Computed values

With RPBE, we obtain for brownmillerite Sr2In2O5 (Ima2) a computed band-gap energy of 1.14 eV.
Calculations on Ti2CSn MAX phase with PBE yield a density of 6.244 g cm⁻³, a mean distance to the closest neighbouring atom of 2.350 Å, a lattice constant a of 3.177 Å, a c of 13.78 Å and an average nearest-neighbor distance at the 3-coordinate Ti site of 2.144 Å. When Ti2CSn (P63/mmc) is measured, the density is 6.36 g/cm³ (211 MAX phase, theoretical density from lattice parameters) and a = 3.16, c = 13.67 Å (MAX phase).
With r2SCAN, we obtain for tetragonal Ge3Si (P-4m2) ((100) biaxial strain, ε∥ = -3%, ε⊥ = 0) a computed band-gap energy of 0.36 eV.
With PET-MAD-S 1.6+D3(BJ) (machine-learned potential), we obtain for rhombohedral YAlN2 (R-3m) a frequency of the lowest Γ-point optical mode (negative values denote imaginary frequencies) of 184.1 cm^-1.
Calculations on Ge5Sn3 (P3m1) (-2% biaxial strain in the (11-20) plane) with GFN1-xTB (tight binding) yield an E_strained − E_unstrained of 6.614 meV atom⁻¹ and an average in-plane normal stress (+ tensile, − compressive) of -1.873 GPa.
Calculations on tetragonal MgLu2O4 (I4/mmm) with MACE-MPA-0+D3(BJ) (machine-learned potential) yield a frequency of the lowest Γ-point optical mode (negative values denote imaginary frequencies) of -123.6 cm^-1.
Calculations on orthorhombic VW3 (Cmmm) (+0.8% (010) biaxial strain) with PBEsol yield a V/N of 15.2 Å³ per atom.
Calculations on orthorhombic MnSeO4 (manganese selenate) (Ama2) with SevenNet-l3i5 (machine-learned potential) (remark: doubtful: it includes the strain energy of another functional's geometry) yield an E − E(Pnma) of 284.8 meV atom⁻¹.
With PBEsol, we obtain for trigonal ZrVN2 (P-3m1) (-4.5% (0001) biaxial strain) a V/N of 9.7 Å³ per atom.
Calculations on cubic Sr4As3 (I-43d) with PET-OMat-S (machine-learned potential) yield a frequency of the lowest Γ-point optical mode (negative values denote imaginary frequencies) of 57.17 cm^-1.
Calculations on monoclinic GaAlSe3 (Cm) with AM05 yield a formation enthalpy of -0.60 eV per atom.
With PBE, we obtain for orthorhombic BaAg2ZrTe4 (Cmm2) (at a pressure of 2 GPa) (remark: without LO-TO splitting) an ω_max(Γ) of 241 cm^-1.
With LDA (VWN), we obtain for rhombohedral Mn2Co4SnSb (R-3m) (same cell size and shape as Mn2Co4GeSb) a net magnetic moment μ of 1.29 μB/atom. In the lab, unstrained Co2MnSn0.5Sb0.5 (alloy, Fm-3m) shows a saturation moment per atom of 1.315 μB (5 K, SQUID).
With PET-OMAD-S+D3(BJ) (machine-learned potential), we obtain for trigonal HgMg2SeTe2 (P3m1) (+2.4% (0001) biaxial strain) an E_strained − E_unstrained of 7.247 meV atom⁻¹ and an average in-plane normal stress (+ tensile, − compressive) of 1.678 GPa.
With PET-MAD-S 1.6 (machine-learned potential), we obtain for LiCrRu2 (Fm-3m) (-1% biaxial strain in the (001) plane) a V/N of 12.0 Å³ per atom.
Calculations on V6AlP (Pm-3) with PBE yield a density of 5.721 g cm⁻³, a mean distance to the closest neighbouring atom of 2.376 Å, a lattice constant a of 4.726 Å and an average nearest-neighbor distance at the 12-coordinate P site of 2.625 Å.